DFT results

| compound | symmetry | case | functional | remark | result | measured |
|---|---|---|---|---|---|---|
| AuIn3P4 | No. 121 | - | MS-PBEl | doubtful: it includes the strain energy of another functional's geometry | formation enthalpy 0.00 eV atom⁻¹ | - |
| Nb2Ta2Hf4Si3Ge | No. 5 | - | PET-OMat-S (machine-learned potential) | - | bulk modulus B_0 157 GPa | - |
| Cs2ZnO2 | Ibam | - | DFT (PBEsol) | without LO-TO splitting | highest-frequency Γ mode without LO–TO splitting 457 cm-1 | - |
| InAuZr | No. 216 | - | DFT-LDA | - | calculated direct band gap 0.553 eV | - |
| Na2K3RbAs2 | No. 156 | -2% uniaxial strain along [11-20] | r2SCAN meta-GGA | - | lowest zone-center optical phonon frequency (negative if imaginary) 48.81 cm-1 | - |
| B4P3N | No. 44 | +3% biaxial strain in the (010) plane | GFN1-xTB (tight binding) | - | strain energy E_s 46.70 meV/atom; mean in-plane stress σ_∥ (positive = tensile) 16.46 GPa | - |
| Pt2SnS2Se4 | No. 12 | - | rVV10 | without LO-TO splitting | highest-frequency Γ mode without LO–TO splitting 274 cm-1 | - |
| trigonal barium disilicide | - | +1.2% uniaxial strain along [0001] | HSE06 hybrid DFT | without LO-TO splitting | highest-frequency Γ mode without LO–TO splitting 412 cm-1 | BaSi2 (orthorhombic, Pnma): highest zone-centre phonon = 486 cm⁻¹ (film, Raman microscopy) |
| Zn3Mg2O5 | No. 119 | at 3 GPa | r2SCAN meta-GGA | - | volume change -2.016 % | - |
| Bi2AgLa | No. 129 | - | HSE06 hybrid DFT | - | c33 61.23 GPa; c44 31.65 GPa; VRH Poisson's ratio 0.299; aggregate compressional wave velocity V_P 3.104 km/s; S-wave velocity of the polycrystalline material 1.661 km/s; Debye temperature Θ_D from the average sound velocity 181.3 K | - |
| HgTe | F-43m | +2.4% biaxial strain in the (001) plane | DFT (PBEsol) | - | strain energy E_s 4.348 meV/atom; mean in-plane stress σ_∥ (positive = tensile) 0.851 GPa | - |
| HfIn2ZnO6 | No. 146 | on the lattice of ZnIn2GeO6 | DFT (PBEsol) | - | static ε_r 14.1 | - |
| Ga3AuBa | No. 107 | - | optB86b-vdW | - | formation enthalpy -0.57 eV atom⁻¹ | - |
| ThLi2Rb2O4 | No. 12 | - | r2SCAN+D3(BJ)-ATM | without LO-TO splitting | highest-frequency Γ mode without LO–TO splitting 580 cm-1 | - |
| ZnCdMg2Te4 | No. 38 | - | DFT-LDA | - | calculated electronic band gap 1.35 eV | - |
| Ti2Ge5C7 | No. 160 | - | r2SCAN+SOC | doubtful: it includes the strain energy of another functional's geometry | formation enthalpy 0.17 eV atom⁻¹ | - |
| Sc4HgAs4Se | No. 160 | +1.5% uniaxial strain along [11-20] | DFT (PBEsol) | - | average volume per atom 27.8 Å^3/atom | - |
| Ta2NbSi2 | P4/mbm | - | MS-PBEl | - | formation enthalpy -0.52 eV atom⁻¹ | - |
| Mo3Ta2 | No. 139 | - | DFT (PBEsol) | - | bulk resistivity × MFP, basal plane 7.029 10⁻¹⁶ Ω m²; ρλ along the c-axis 9.014 10⁻¹⁶ Ω m²; VRH Poisson's ratio 0.315; aggregate compressional wave velocity V_P 5.450 km/s; S-wave velocity of the polycrystalline material 2.833 km/s; Debye temperature Θ_D from the average sound velocity 373.6 K | - |
| Mg3BeSeTeS2 | No. 8 | +1.6% uniaxial strain along [010], other dimensions held | r2SCAN meta-GGA | - | strain energy E_s 1.634 meV/atom; uniaxial stress (+ tensile, − compressive) 1.362 GPa | - |
| AlIn2P2Sb | No. 8 | - | HSE06 hybrid DFT | doubtful: it includes the strain energy of another functional's geometry | formation enthalpy -0.34 eV atom⁻¹ | - |
| MgSiO3 post-perovskite | Cmcm | - | DFT-LDA | - | average volume per atom 8.0 Å^3/atom | MgSiO3 (Pbca): volume = 10.39 Å³/atom (diffraction) |
| IrNb | No. 123 | +0.8% biaxial strain in the (110) plane | r2SCAN+SOC | - | average DOS within approximately ±0.2 eV of the Fermi level 0.805 states/eV per atom; mean magnitude of the group velocity on the Fermi surface 6.059 10⁵ m/s | - |
| Mg5CaP4 | No. 164 | +2.4% biaxial strain in the (0001) plane | DD-r2SCANH | - | calculated electronic band gap 2.09 eV | - |
| Ga8PAs6Sb | R3m | - | PET-OMat-S (machine-learned potential) | - | lowest zone-center optical phonon frequency (negative if imaginary) 28.91 cm-1; lattice thermal conductivity at room temperature, averaged over x, y and z 14.46 W/m-K; κ_ph(300 K) perpendicular to the c axis 16.59 W/m-K; c-axis lattice thermal conductivity at room temperature 10.19 W/m-K; Tr(κ_L)/3 at room temperature with zero isotopic mass variance 14.69 W/m-K | - |
| 1T-hafnium diselenide | No. 164 | -2.4% biaxial strain in the (0001) plane | r2SCAN+D3(BJ) | - | (0001) out-of-plane strain 0.983 % | - |
| Mo3TaW2 | No. 10 | - | r2SCAN meta-GGA | - | mean W-site bond distance (CN = 14) 2.929 Å | - |
| ZnTaPt2 | Pmm2 | - | MS2 | - | calculated electronic band gap 0.00 eV | - |
| Ta2W4Ti | R-3m | - | optB86b-vdW | doubtful: it includes the strain energy of another functional's geometry | formation enthalpy -0.05 eV atom⁻¹ | - |
| Hg4BeSe5 | No. 82 | -2% biaxial strain in the (001) plane | vdW-DF2 | - | strain energy E_s 2.946 meV/atom; mean in-plane stress σ_∥ (positive = tensile) -0.787 GPa | - |
| Zn3Hg2Se4Te | No. 160 | at 8 GPa | r2SCAN meta-GGA | without LO-TO splitting | highest-frequency Γ mode without LO–TO splitting 269 cm-1 | - |
| GaRhHf4 | No. 123 | - | PET-MAD-S 1.6 (machine-learned potential) | - | Voigt–Reuss–Hill shear modulus 45.51 GPa; isotropic Young's modulus in the Voigt–Reuss–Hill (VRH) scheme 121.4 GPa; c11 165.1 GPa; c12 102.7 GPa; c13 105.0 GPa; c33 141.2 GPa | - |